DFT results

r2SCAN+rVV10 gives trigonal Cd(OH)Cl (space group #156) a bulk modulus of 46 GPa. r²SCAN gives KFeO2 (space group I-42d) a bulk modulus of 60 GPa. r²SCAN predicts that pyrite-type SiN2 has a bulk modulus of 351 GPa. When it is measured, the bulk modulus is 354 GPa. r²SCAN gives cubic intermetallic PtBe (space group #198) a bulk modulus of 207 GPa. r2SCAN+rVV10 gives Ba2Sb (space group I4/mmm) a bulk modulus of 25 GPa. r²SCAN gives SiAs4O12 (space group P21/c) a bulk modulus of 71 GPa. r²SCAN predicts that tetragonal Ti4CrMnInAl (space group #123) has a bulk modulus of 123 GPa. r²SCAN predicts that rhombohedral MgScAlHfO6 (space group #146) has a bulk modulus of 176 GPa. r²SCAN predicts that gamma′-TiCo3 has a bulk modulus of 201 GPa. r2SCAN+U gives CoAlO3 (space group R32) a bulk modulus of 265 GPa. r2SCAN+U predicts that Cu3FeO3 (space group Amm2) has a bulk modulus of 111 GPa. r²SCAN gives hexagonal AlV8N9 (aluminum vanadium nitride) (space group #194) a bulk modulus of 347 GPa. r2SCAN+U gives tetragonal MoO2 (molybdenum oxide) (space group #141) a bulk modulus of 181 GPa. r²SCAN gives rhombohedral Ti3Mo4C5 (titanium molybdenum carbide) (space group #166) a bulk modulus of 280 GPa. r²SCAN predicts that hexagonal Nb6Mn6Zn2GeSi3 (space group #174) has a bulk modulus of 147 GPa. r2SCAN+U gives FeF3 (space group Pm-3m) a bulk modulus of 115 GPa. As measured, FeF3 (R-3c) has a bulk modulus of 14 GPa (time-of-flight neutron powder diffraction to 8.28 GPa). r²SCAN predicts that tetragonal VCoRuSi (vanadium cobalt ruthenium silicide) (space group #129) has a bulk modulus of 255 GPa. r2SCAN+U predicts that Li2Mn2GeO5 (space group Cmc21) has a bulk modulus of 76 GPa. r²SCAN predicts that tetragonal Ca2La3Fe2Nb2P2N7 (space group #139) has a bulk modulus of 112 GPa. r²SCAN gives trigonal intermetallic V3Mn2Co (space group #164) a bulk modulus of 135 GPa. r2SCAN+rVV10 gives tetragonal LiCaB3As (space group #139) a bulk modulus of 85 GPa. r²SCAN gives cubic Mn3SiB (space group #221) a bulk modulus of 76 GPa. r2SCAN+U+rVV10 gives rhombohedral CoRh2F12 (cobalt rhodium fluoride) (space group #148) a bulk modulus of 27 GPa. r²SCAN gives rhombohedral intermetallic MoFe (space group #166) a bulk modulus of 191 GPa.